Q: What does HSE06@PBE give for Pb₂GaNbO₆ (space group No. 123)?
A: The computed energy gap is 2.85 eV.

Q: What does LDA give for MnP-type NiSi (space group Pnma) (-1.6% biaxial strain in the (010) plane)?
A: The computed energy gap is 0.00 eV.
When unstrained NiSi (Pnma) is measured, the band gap is 0 eV (a metal, no gap).